{"formula": "1T-HfSe2", "sg": "P-3m1", "xc": "vdW-DF-C09", "theoretical band gap [eV]": 0.23, "expt.": "band gap 1.1 eV"}
{"formula": "SbVS4", "sg": "P3m1", "xc": "PBE+D3(BJ)", "formation energy [eV per atom]": -0.50}
{"formula": "Hf2ZrSiO8", "sg": "Cm", "case": "at 5 gigapascals", "xc": "HSE06@PBE", "theoretical band gap [eV]": 5.45}
{"formula": "Hf3Sb2S3", "sg": "P-62m", "xc": "PET-OMAD-S (machine-learned potential)", "bulk modulus [GPa]": 94}
{"formula": "TiNbCN", "sg": "R3m", "xc": "r2SCAN meta-GGA", "density of states within about 0.2 eV of the Fermi level [states/eV per atom]": 0.326, "mean Fermi velocity [10⁵ m/s]": 6.573}
{"formula": "Al3NP2", "sg": "P3m1", "xc": "PET-MAD-S 1.6 (machine-learned potential)", "bulk modulus [GPa]": 97}
{"formula": "Cu2ZnSnO4", "sg": "P-3m1", "case": "biaxially strained by -1% in the (0001) plane", "xc": "SevenNet-0 (machine-learned potential)", "volume [Å³ per atom]": 13.5}
{"formula": "W2GeSi3", "sg": "Pm", "case": "-1.5% uniaxial strain along [001]", "xc": "DFT (PBEsol)", "density of states within about 0.4 eV of the Fermi level [states/eV per atom]": 0.158, "energy relative to the unstrained cell [meV/atom]": 4.591, "uniaxial stress, positive in tension [GPa]": -7.265}
{"formula": "Ti3Hf2Zr3Si8", "sg": "Pmm2", "case": "constrained to the Ti3Hf2Nb3Si8 lattice", "xc": "r2SCAN meta-GGA", "density of states within about 0.4 eV of the Fermi level [states/eV per atom]": 0.476}
{"formula": "CdZn5SeTe5", "sg": "P3m1", "xc": "SevenNet-l3i5 (machine-learned potential)", "elastic constant C44 [GPa]": 14.99}
{"formula": "InPbTe", "sg": "R-3m", "case": "at 6 gigapascals", "xc": "r2SCAN meta-GGA", "density of states within about 0.2 eV of the Fermi level [states/eV per atom]": 0.330}
{"formula": "B6N5As", "sg": "Cm", "xc": "PET-OMAD-S (machine-learned potential)", "remark": "doubtful: it includes the strain energy of another functional's geometry", "formation energy [eV per atom]": -0.83}
{"formula": "Nb3MoN4", "sg": "Pmm2", "case": "uniaxial ε_[010] = +4.5%, ε_⊥ = 0", "xc": "optB88-vdW", "density of states within about 0.2 eV of the Fermi level [states/eV per atom]": 0.317}
{"formula": "VPtTe4", "sg": "P2/m", "xc": "rVV10", "density of states within about 0.2 eV of the Fermi level [states/eV per atom]": 0.616, "spin polarisation near the Fermi level [%]": 47.40, "largest spin moment on one atom [μB]": 1.593}
{"formula": "ordered AlSb0.75P0.25", "sg": "P-43m", "xc": "DFT (PBE)", "formation energy [eV per atom]": -0.23}
{"formula": "VNi3Te8", "case": "sheet, +2.25% biaxial strain in its plane", "xc": "HSE06 hybrid DFT", "largest spin moment on one atom [μB]": 1.929}
{"formula": "zeta-Nb2O5", "xc": "HSE06+D3(BJ)", "theoretical band gap [eV]": 4.04, "expt.": "Nb2O5 (phase not stated): band gap 3.4 eV (n-type)"}
{"formula": "ordered Mg0.5Hg0.5Br2", "case": "nanosheet", "xc": "r2SCAN meta-GGA", "ionization energy [eV]": 7.29}
{"formula": "CdZnSn2O6", "sg": "R3", "case": "biaxially strained by -1.5% in the (10-10) plane", "xc": "PBE0@PBE", "theoretical smallest direct gap [eV]": 3.934}
{"formula": "ordered Zr0.25Ti0.75O2", "sg": "P2/m", "xc": "r2SCAN meta-GGA", "theoretical smallest direct gap [eV]": 2.400}
{"formula": "Ni4Pt2Si3", "sg": "Amm2", "case": "uniaxial strain ε = +1% along [010]", "xc": "revPBE", "density of states within about 0.2 eV of the Fermi level [states/eV per atom]": 0.249}
{"formula": "Sn2Pd3Ge", "sg": "R-3m", "xc": "DFT (PBE)", "density of states within about 0.2 eV of the Fermi level [states/eV per atom]": 0.407}
{"formula": "In4SbBi3", "sg": "P4mm", "xc": "DFT (PBE)", "volume [Å³ per atom]": 30.7}
{"formula": "wurtzite MgTe", "sg": "P63mc", "case": "-1.5% biaxial strain in the (0001) plane", "xc": "optB88-vdW", "theoretical smallest direct gap [eV]": 2.477, "expt.": "unstrained MgTe (β, wurtzite, P63mc): band gap 3.49 eV (direct)"}
{"formula": "RuCo3Si8", "sg": "R-3m", "case": "uniaxial strain ε = -1.2% along [1-100]", "xc": "DFT (PBE)", "mean transverse strain [%]": 0.437}
{"formula": "HfSi4C5", "sg": "P3m1", "xc": "GFN1-xTB (tight binding)", "remark": "doubtful", "hole mass (harmonic mean over directions) [m_e]": 1.755}
{"formula": "triclinic CaGe2O5", "case": "uniaxial strain ε = -1.5% along [010]", "xc": "revPBE+D3(BJ)", "theoretical band gap [eV]": 2.38}
{"formula": "Cr2HF", "sg": "P-4m2", "case": "at 3 gigapascals", "xc": "DFT (PBEsol)", "remark": "not the ground state", "density of states within about 0.2 eV of the Fermi level [states/eV per atom]": 1.107, "mean Fermi velocity [10⁵ m/s]": 1.710, "spin polarisation near the Fermi level [%]": 62.39, "largest spin moment on one atom [μB]": 1.405}
{"formula": "PbSi4C5", "sg": "R3m", "xc": "r2SCAN meta-GGA", "formation energy [eV per atom]": 0.17}
{"formula": "Cd4SSeTe2", "sg": "R3m", "xc": "Stillinger-Weber (force field)", "volume [Å³ per atom]": 29.9}
{"formula": "VPt2S6", "case": "nanosheet", "xc": "vdW-DF-cx", "density of states within about 0.2 eV of the Fermi level [states/eV per atom]": 0.410, "spin polarisation near the Fermi level [%]": 98.69, "largest spin moment on one atom [μB]": 1.116}
{"formula": "ordered PbS0.6Te0.4", "sg": "I4/mmm", "case": "biaxially strained by -0.75% in the (110) plane", "xc": "PET-MAD-S 1.6 (machine-learned potential)", "volume [Å³ per atom]": 29.8}